Simulation summary

We ran r²SCAN on the (101̄2) face of Bi1 Mg2 N1 [P6₃/mmc, #194] (remark: perhaps lowered by a distortion) and found that its surface energy is 0.80 J/m^2. When Se2 Sn1 [Fd3̄m, #227] (temperature: 300) is calculated with Boltzmann equation in PET-MAD, on a structure that the potential relaxed and DFT didn't, the fractional contribution of the wave-like channel to κph at T = 300 K from the BTE using a machine-learning potential (MLP) is 7.00 %, the 4-phonon scattering normalised by total scattering for heat-transporting modes at 300 K (phonon Boltzmann equation, MLFF) is 4.0 %, the κ-weighted median phonon MFP (MLIP, BTE, 300 K) is 54.3 nm, the κ_lat (a axis, 300 K, MLIP-BTE) is 3.58 W/(m K), the lattice thermal conductivity κb at 300 K from BTE calculations with an ML potential is 3.58 W/(m K) and the κL,c(300 K) from MLIP + phonon BTE is 3.58 W/(m K). When Se2 Sn1 (P-3m1) is measured, the thermal conductivity is 6.9 W/(m K) (single crystal, in the basal plane, 300 K, laser flash) and the thermal conductivity is 0.9 W/(m K) (single crystal, along c, 300 K, laser flash). When F3 N1 [P6₃mc, #186] is calculated with HSE06, the calculated Eg^dir is 9.19 eV. When forsterite (Mg₂SiO₄) [Pnma, #62] is calculated with HSE06, the calculated Eg^dir is 6.78 eV. In the lab, it shows a band gap of 8.7 eV (forsterite, 300 K, normal-incidence specular reflectance). We ran an optimally tuned hybrid (PBE-based, with a spin-orbit correction) on Ag1 Nb1 O3 [R3̄, #148] and found that its calculated smallest vertical gap minus fundamental gap at the optimally tuned hybrid level is 0.09 eV. We ran r²SCAN on N6 Re2 W1 Zr1 [C2, #5] and found that its heat of formation is -0.76 eV/atom. When Al1 B4 Mg2 O1 [P3̄m1, #164] is calculated with r²SCAN, the magnetization M is 0.00 μB/atom. When MgCo2O4 [Pnma] is calculated with r²SCAN, the κL along the highest-κ direction at 300 K (r2SCAN, BTE) is 26.05 W/(m K) and the phonon thermal conductivity divided by linear expansion coefficient at 300 K from r2SCAN is 1.99 MW/m. We ran r2SCAN+U with the gap of HSE06, with independent particles on Ga1 O4 V1 [P2/c, #13] and found that its imaginary refractive index k of the film at 248 nm is 1.45 and its refractive index n of the film at 248 nm is 2.20. We ran r2SCAN, of the electrons alone, at long wavelengths on Mg1 Pb4 S4 Se1 [I4/m, #87] and found that its refractive index is 3.339 and its double refraction is 0.062. We ran r²SCAN on S1 Te8 [C2, #5] and found that its calculated electronic band gap is 0.69 eV. We ran r²SCAN on Cs2 O4 Rb2 Ti1 [P1̄, #2] and found that its volume is 24.1 Å³/atom. We ran perturbation theory (r2SCAN) on emplectite BiCuS₂ (temperature: 600, bands: hse06, carriers: electrons, doping: 19) and found that its high-frequency dielectric constant used as input to AMSET is 12.9. When As2 Si2 Te5 [P3̄m1, #164] is calculated with r2SCAN+D4, the volume is 26.4 Å³/atom. When Mg2 Ni3 O8 [P6₃mc, #186] is calculated with r2SCAN+U, the crystal density is 4.64 g/cm3. When Cs1 Ge1 Hg1 K1 [Pnma, #62] is calculated with r2SCAN+rVV10, the crystal density is 5.10 g/cm3, the energy relative to the most stable decomposition products is 42 meV/atom and the cohesive energy (E_coh) is 1.87 eV/atom.